compound, symmetry, case, lab value, functional, remark, result
HfZr₂Ti₃N₆(100) surface, #12, 9.3 Å thick film, -, DFT-PBEsol, -, surface energy 2.7 J/m²
In₄TeSeS₂, #8, -, -, r2SCAN+D3(BJ), -, mean electron mass 0.16 electron masses
ScBi₃S₂Se₂Te₂, -, two-dimensional (2D) nanosheet, -, DFT (LDA), doubtful, hole mass (harmonic mean over directions) 0.708 m_e
Co3Ni2, C2/m, "(001) surface, 11.6 Å film", -, PET-OMat-S (machine-learned potential), -, surface energy 2.6 J/m²
HgP₄, #14, -, -, DFT (r2SCAN), -, volume 22 Å³ per atom
ZrTi₃O₈, #21, "Ta-for-Ti substitution (site 1 of 2), site fraction 1/9", -, DFT-PBEsol, -, substitution energy 0.8 eV
Ge₄SeS₃, #160, -, -, rev-vdW-DF2, -, transverse speed of sound in a polycrystal 2.428 km/s; elastic Debye temperature 286.3 K
SnBiSbTe₄, #160, -, -, DFT (LDA), -, computed band gap 0.2 eV
TaSnS₂, #194, "neutral missing S atom, supercell of 32 atoms", -, DFT-PBEsol, -, mean outward shift of the defect site's first shell of neighbours -0.088 Å; largest shift of a host atom 0.093 Å
Bi₂V₂O₇Cl, #1, two widely spaced dopants, -, r2SCAN+rVV10, doubtful: it includes the strain energy of another functional's geometry, interaction energy of the pair (negative for attraction) -0.464 eV
Hf4Co7Ge6, Im-3m, -, -, DFT (r2SCAN), -, density of states within about 0.4 eV of the Fermi level 0.395 states/eV per atom
MgZnCl₄, #12, "two-dimensional (2D) nanosheet, 1L", -, PBEsol+D3, -, mean electron mass 1.97 electron masses
Ag2Zn, I4/mmm, "Li substituting for Zn, 1 in 9", -, DFT-PBE, -, lattice constant a 2.948 Å; lattice constant c 11.54 Å; mean distance from the doped site to its 12 nearest neighbours 2.826 Å; change in volume per atom -0.199 %
cuprite-type argentous oxide, -, "F-for-O substitution, site fraction 1/8", -, SevenNet-l3i5 (machine-learned potential), -, substitution energy -0.4 eV
GeSi₅N₈, #82, "B-for-Si substitution (site 2 of 2), site fraction 1/10", -, DFT-PBE, -, substitution energy 2.5 eV
In₃P₂Sb(100) surface, #119, 6.5 Å thick film, -, DFT-PBEsol, -, electron affinity 4.6 eV
HfTiN₂, #123, "neutral missing Ti atom, 32-atom supercell at +2% (001) epitaxial strain", -, DFT (LDA), -, density of states within about 0.4 eV of the Fermi level 0.392 states/eV per atom
cesium aluminum bromide(001) surface, #62, 10.3 Å thick film, -, DFT-PBE, -, electron affinity 2.7 eV
NiCuAl₂(110) surface, #123, 6.1 Å thick film, -, DFT-PBEsol, -, mean distance to the nearest neighbour 2.468 Å; distance between the film's outermost nuclei 4.274 Å; shortest distance between two atoms 2.389 Å
LaCu₂Ge₂, #139, "Si-for-Ge substitution, 25% Si-doped", -, RPBE, -, density of states within about 0.4 eV of the Fermi level 0.285 states/eV per atom
PdCoO₂ delafossite(112̄0) surface, -, 4.2 Å thick film, "PdCoO2 (R-3m): work function = 7.8 eV (single crystal, (0001) face, scanning tunnelling microscopy)", DFT-PBE, -, work function 4.5 eV
KSbS₂(001) surface, #15, 11.9 Å thick film, -, PBE+D3(BJ), -, ionization potential 4.9 eV
LaYV2O8, I-4m2, -, -, DFT (LDA), -, energy of formation -3.3 eV per atom
TiSn₂Se₆, #148, "neutral Li in an interstitial position, 36-atom supercell, referenced to the pure elements", -, optB88-vdW, doubtful: it includes the strain energy of another functional's geometry, defect formation energy -2.1 eV
Na₂HgO₂, #139, "neutral Li in an interstitial position, supercell of 25 atoms", -, DFT-PBE, -, largest shift of a host atom 0.358 Å
Ba₃Sr₃P₄O₁₆, #12, "F-for-O substitution (site 1 of 6), site fraction 1/16", -, DFT-PBEsol, -, substitution energy 2.5 eV
Ta5NbN6, Pmm2, "neutral Nb-on-Ta antisite (site 1 of 3), 24-atom cell", -, SCAN, -, density of states within about 0.4 eV of the Fermi level 0.066 states/eV per atom
gallium(III) antimonide(100) surface, #119, 11.1 Å thick film, -, DFT-PBEsol, -, density of states within about 0.2 eV of the Fermi level 0.344 states/eV per atom
NiSnO2Cl2, Pmm2, -, -, rev-vdW-DF2, -, energy of formation -1.1 eV per atom
In₂GaAsP₂, #9, -, -, HSE06+D3(BJ), doubtful: it includes the strain energy of another functional's geometry, energy of mixing from Ga3AsP2 and In3AsP2 in the Cmc21 structure 5.821 meV/atom
Al3SbP2, Cc, -, -, DFT-PBE, -, mean distance from P to its 4 nearest neighbours 2.407 Å; mean distance from Sb to its 4 nearest neighbours 2.652 Å
brucite MgH₂O₂, -, -, volume = 8.15 Å³/atom (diffraction), SevenNet-0+D3(BJ) (machine-learned potential), -, volume 8 Å³ per atom